DFT results

formula	space group	system	lab value	method	remark	result
Hf3S4Se2	-	neutral S-on-Se antisite (site 1 of 2) in a sheet, 27-atom cell	-	MS2	-	electron affinity (EA) 5.06 eV
rhombohedral perovskite lanthanum gallate(112̄0) surface	-	thickness t = 11.1 Å	-	revPBE+D3(BJ)	doubtful: it includes the strain energy of another functional's geometry	E_surf 1.62 J m⁻²
SbBiSeTe₂	R3m	2D form, thickness of 2 layers	-	PBE+D3(BJ)	-	CBM effective mass 0.08 m_e
Ga₃Al₂As₃Sb₂	R3m	-	-	PBE+D3(BJ)	doubtful: it includes the strain energy of another functional's geometry	ΔHf -0.23 eV per atom
AuGa	Pnma	Pt substituting for Au, 6.25% Pt	-	PBE	-	electronic DOS in a window of about ±0.4 eV centered on the Fermi energy 0.279 states/eV per atom
TaNbC	P3m1	point defect V_Ta⁰, cell size N_atoms = 27	-	PBEsol	-	electronic DOS in a window of about ±0.4 eV centered on the Fermi energy 0.469 states/eV per atom
Ge₂PBr	Pmn2₁	2D form, 1L nanosheet	-	rSCAN	doubtful: it includes the strain energy of another functional's geometry	ΔHf -0.20 eV per atom
SnGe	P63/mmc	(11-20) surface, 4.1 Å film	-	PBE	-	avg. NN distance rNN 2.907 Å; geometric slab thickness excluding atomic radii 3.047 Å; min. internuclear distance 2.907 Å
BiInSe₃	-	point defect V_In⁰ in a sheet, cell size N_atoms = 35	-	PBE	doubtful	E_vac − EF 5.73 eV
TiSn3S3Se5	P3m1	Sb substituting for Sn (site 1 of 3), 1 in 9	-	PBE+D3(BJ)	-	ΔE_sub 0.84 eV
gray selenium (Se)	-	-	a = 4.35, c = 4.96 Å (hexagonal (gray, γ), 291 K)	PBEsol	-	a 4.015 Å; lattice parameter c 5.130 Å
GaAlPSb(112̄0) surface	R3m	thickness t = 4.1 Å	-	PBE	-	E_surf 0.42 J m⁻²
ilmenite-type sodium niobium oxide	R3̄	-	NaNbO3 (Pbcm): smallest direct gap 4.45 eV (295 K, spectroscopic ellipsometry)	HSE06@PBE	-	computed direct band gap 6.133 eV
Y₂CSe	-	(112̄0) surface slab, thickness ≈ 7 Å, indices referred to the ordered cell, S substituted for the outermost Se	-	PBEsol	-	avg. NN distance rNN 2.401 Å; separation of the outermost nuclei along the surface normal 5.788 Å; separation between a replacement atom and the closest atom in the rest of the thin film 2.762 Å
SnZnTe₂	R3m	2D form, thickness of 2 layers	-	PBE+D3(BJ)	-	avg. NN distance rNN 2.713 Å; separation of the outermost nuclei along the surface normal 13.31 Å; average layer-to-layer distance 8.229 Å
t-zirconium oxide(100) surface	-	thickness t = 14.3 Å	bulk ZrO2 (tetragonal, P42/nmc): band gap 5.8 eV	PBE	-	computed bandgap energy 3.49 eV
CsCl-type AuZn	-	point defect V_Zn⁰, Au-rich environment, 32 atoms per supercell	-	r2SCAN	doubtful: it includes the strain energy of another functional's geometry	defect formation enthalpy ΔHf 0.22 eV
silicon carbide (SiC)	P3m1	-	SiC (cubic, F-43m): smallest direct gap 6.0 eV (300 K)	HSE06	-	computed direct band gap 3.289 eV
MnCoPd₂	Pmmm	-	-	PBE	-	mean atomic volume 14.1 A^3/atom
WMoS3Te	Pmn21	-	-	GLLB-SC	-	computed bandgap energy 1.06 eV
Si₆CSn₅	Cm	-	-	PBEsol	doubtful: it includes the strain energy of another functional's geometry	ΔHf 0.26 eV per atom
Al₅P₃N₂(112̄0) surface	R3m	thickness t = 5.4 Å	-	r2SCAN	-	E_vac − E_VBM 5.51 eV
InAl₃N₄	Pm	point defect V_N⁰ (site 3 of 4), 32-atom supercell, elemental reference states	-	PBEsol	doubtful: it includes the strain energy of another functional's geometry	defect formation enthalpy ΔHf 4.35 eV
lithium aluminide (LiAl)	I4₁/amd	point defect Al_Li⁰, 32-atom simulation cell, -0.75% equibiaxial strain parallel to (001)	-	PBEsol	-	electronic DOS in a window of about ±0.4 eV centered on the Fermi energy 0.223 states/eV per atom